CsCoF3 (R-3m): theory against experiment

### Volume
| source | value | notes |
|---|---|---|
| r2SCAN+U | 16.66 Å³/atom | calculated |
| r²SCAN | 16.53 Å³/atom | calculated |
| experiment | 16.69 Å³/atom | diffraction |